{"formula": "C5H7N3O3", "sg": "P21/c", "case": "pressurized to 6 GPa", "xc": "optB88-vdW", "volume [Å³/atom]": 7.4, "expt.": "C5H7N3O3 (P21/c) at ambient pressure: volume = 9.69 Å³/atom (200 K, diffraction)"}
{"formula": "La2PtP2", "sg": "P63/mmc", "xc": "SevenNet-l3i5 (machine-learned potential)", "volume [Å³/atom]": 23.9}